Calculated properties

At the HSE level, NiB2 [Pmmn] shows a calculated bandgap of 0.00 eV. At the HISS level, trigonal CaMn2Bi2 [P-3m1, trigonal] (remark: not the ground state) shows a largest atomic spin magnetic moment of 4.781 μ_B. Experiment gives CaMn2Bi2 (P-3m1) an ordered moment of 3.85 μB (trigonal CaAl2Si2-type, for Mn, neutron diffraction). At the DD-r2SCANH level, tetragonal ordered Rb0.5K0.5LiTe [P4mm, tetragonal] shows a calculated direct band gap of 3.999 eV. According to r2SCAN+SOC, cubic Pt6In2N [Fm-3m, cubic] has an average DOS within approximately ±0.2 eV of the Fermi level of 0.603 states/eV per atom. At the MACE-MPA-0 (machine-learned potential) level, tetragonal Lu2ZrInO [P4/mmm, tetragonal] shows a frequency of the lowest Γ-point optical mode (negative values denote imaginary frequencies) of 69.69 1/cm. According to GGA-PBEsol, tetragonal Rb2LiTcO4 [I-4, tetragonal] has a mean atomic volume of 16.5 Å³/atom. According to AM05, Cd2Zn3SSe4 [R3m] has a calculated direct band gap of 0.784 eV. According to GW (G₀W₀@PBE), monoclinic Li2HgSiS3Se [Cm, monoclinic] has a calculated direct band gap of 2.950 eV.